When fcc Mo is calculated with SevenNet-l3i5 (machine-learned potential) (remark: doubtful: the cell is unstable against strain in DFT), the elastic constant C11 is 163.8 GPa, the elastic constant C12 is 231.4 GPa and the elastic constant C44 is 38.27 GPa.
We ran DFT-PBEsol on Cu$_3$Co [Pmmm] (+3% biaxial strain in the (001) plane, other dimensions held) and found that its mean distance to the nearest neighbour is 2.498 Å, its shortest distance from Cu to its first shell of neighbours is 2.479 Å and its longest distance from Cu to its first shell of neighbours is 2.581 Å.
When rock-salt GaAs [Fm-3m] is calculated with DFT (r2SCAN), the density of states within about 0.2 eV of the Fermi level is 0.532 states/eV per atom and the mean Fermi velocity is 9.313 10⁵ m/s.
When Co4FePt3 [I4/mmm] is calculated with DFT-PBEsol (remark: doubtful), the density of states at the Fermi level is 1.141 states/eV per atom and the spin polarisation near the Fermi level is -71.32 %.
We ran LDA (VWN) on cubic SrTiO3 [Pm-3m] and found that its energy relative to the R3m structure is 0.00 meV/atom.
We ran DFT-PBEsol on CoRu$_2$Nb [P4/mmm] and found that its lowest optical phonon at the zone centre (negative if imaginary) is 144.5 cm⁻¹.
We ran DFT (r2SCAN) on NbAl5 [P6322] and found that its bulk modulus is 116 GPa.
When GaRu$_3$ [Fm-3m] is calculated with DFT (LDA) (remark: doubtful: it includes the strain energy of another functional's geometry), the formation energy is 0.15 eV/atom.
When BiGaAg$_3$Ni$_3$ [Pmm2] (at 5 GPa) is calculated with DFT-PBEsol, the volume is 15.2 Å³/atom.
When ordered LiCl$_{0.5}$Br$_{0.5}$ [Amm2] is calculated with DFT-PBEsol, the density is 2.756 g/cm³, the mean distance to the nearest neighbour is 2.558 Å, the lattice constant a is 3.596 Å, the lattice constant b is 3.451 Å, the lattice constant c is 12.55 Å and the mean distance from the Li site to its first shell of neighbours is 2.857 Å.
When Ru$_3$YSi$_2$ [P6/mmm] is calculated with DFT-PBEsol, the lattice constant a is 5.491 Å, the lattice constant c is 3.611 Å, the density is 7.893 g/cm³, the mean distance to the nearest neighbour is 2.531 Å, the shortest distance from Si to its first shell of neighbours is 2.403 Å and the longest distance from Si to its first shell of neighbours is 2.403 Å.
We ran PBE+U on VTaCdO$_6$ [P-1] (P-1 order with 67% unlike pairs) (remark: doubtful) and found that its mean electron effective mass is 3.06 m_e.
We ran DFT (r2SCAN) on Al$_4$NiCo$_2$Ir [Pmm2] and found that its calculated band gap is 0.00 eV.
In experiments on BaSe (NaCl type, Fm-3m) at ambient pressure, the band gap is 3.42 eV (single crystal, 2 K, indirect, X conduction band to Gamma valence band). When rock-salt BaSe [Fm-3m] (at 0.5 GPa) is calculated with HSE06@PBE, the calculated band gap is 2.68 eV.
We ran MACE-MPA-0 (machine-learned potential) on WBaP$_2$O$_8$ [C2/m] and found that its volume is 15.0 Å³/atom.
When ordered Sn$_{0.5}$Si$_{0.5}$O$_2$ [C222$_1$] (-1% biaxial strain in the (001) plane) is calculated with DFT-PBEsol, the mean electron effective mass is 0.52 m_e.
When V7Ni6B8 [P6/m] is calculated with DFT-PBE, the volume is 9.4 Å³/atom.
When Zr$_2$BiKO$_6$ [I-42m] is calculated with DFT (r2SCAN), the mean electron effective mass is 0.48 m_e.
When a free-standing 2D crystal of GaTe (+3% uniaxial strain in its plane, at right angles to a shortest lattice vector, other dimensions held) is calculated with PET-MAD-S 1.6+D3(BJ) (machine-learned potential), the energy relative to the unstrained cell is 5.919 meV/atom and the uniaxial stress, positive in tension is 1.736 N/m.
We ran DFT-PBE on AlBiScLaO$_6$ [R3] and found that its volume is 13.4 Å³/atom.
When Rb$_2$Te [P6$_3$/mmc] is calculated with DFT-PBEsol, the volume is 41.1 Å³/atom.
When ordered In$_{0.25}$Ga$_{0.5}$Al$_{0.25}$Sb [Pm] is calculated with DFT-PBEsol, the volume is 30.2 Å³/atom.
We ran PW91 on HfBaPCl [R3m] and found that its formation energy is -1.31 eV/atom.
Measurements on unstrained Ta3NaO8 (Ibam) find a volume of 11.05 Å³/atom (diffraction). We ran SevenNet-0+D3(BJ) (machine-learned potential) on Ta$_3$NaO$_8$ [Pmmn] (+2.4% uniaxial strain along [010]) and found that its volume is 14.4 Å³/atom.
When AlIn$_2$N$_3$ [P3m1] (-2% biaxial strain in the (10-10) plane) is calculated with SevenNet-0+D3(BJ) (machine-learned potential), the energy relative to the unstrained cell is 8.847 meV/atom and the mean in-plane stress, positive in tension is -5.170 GPa.
When MoGa$_2$O$_6$ [P4$_2$/mnm] is calculated with DFT-PBE, the hole mass (harmonic mean over directions) is 1.782 m_e, the shear modulus (Hill average) is 89.16 GPa, the Young's modulus (Hill average) is 230.7 GPa, the elastic constant C11 is 240.7 GPa and the elastic constant C12 is 155.8 GPa.
We ran PET-OMat-S (machine-learned potential) on AlBN$_2$ [R3m] (-2% biaxial strain in the (0001) plane) and found that its volume is 8.1 Å³/atom.
We ran DFT-PBEsol on ordered Si$_{0.5}$Ge$_{0.5}$ [P3m1] (+0.8% biaxial strain in the (0001) plane) and found that its energy relative to the unstrained cell is 1.634 meV/atom and its mean in-plane stress, positive in tension is 1.548 GPa.
When ScSb [Fm-3m] (on the lattice of ScAs) is calculated with DFT (LDA), the density of states within about 0.2 eV of the Fermi level is 0.176 states/eV per atom and the mean Fermi velocity is 7.967 10⁵ m/s.
As measured, K3Sb (Fm-3m) has a = 8.493 Å (cubic, BiF3 type) and a density of 2.59 g/cm³ (cubic, BiF3 type, X-ray density). When cubic K$_3$Sb is calculated with DFT (LDA), the lattice constant a is 8.190 Å, the density is 2.890 g/cm³, the mean distance to the nearest neighbour is 3.546 Å, the shortest distance from Sb to its first shell of neighbours is 3.546 Å and the longest distance from Sb to its first shell of neighbours is 3.546 Å.
We ran PET-OMAD-S (machine-learned potential) on Ge$_2$As$_2$STe$_4$ [Cm] and found that its lowest optical phonon at the zone centre (negative if imaginary) is -128.9 cm⁻¹.
When ordered AlTe$_{0.25}$Se$_{0.5}$S$_{0.25}$ [P3m1] (-1.5% biaxial strain in the (0001) plane) is calculated with DFT (LDA), the volume is 24.1 Å³/atom.